Calculated properties

[DFT-PBEsol] Ag2BaMgO8V2 in P-3, #147, Zr-for-vanadium substitution (Zr_{V}), 25% Zr doping: computed largest Eg near the Fermi energy = 2.251 eV, computed electronic gap between occupied and empty levels = 0.000 eV
[DFT-HSE06] alpha-AgAlO2, Cr-for-Ag substitution (Cr_{Ag}), 7.69% Cr doping: computed largest Eg near the Fermi energy = 1.253 eV, computed electronic gap between occupied and empty levels = 1.253 eV, total magnetization of the cell = 5 Bohr magnetons, largest atomic spin magnetic moment = 4.002 Bohr magnetons [experiment: undoped AgAlO2 (3-layer polytype, R-3m): band gap 3.2 eV (powder, diffuse reflectance)]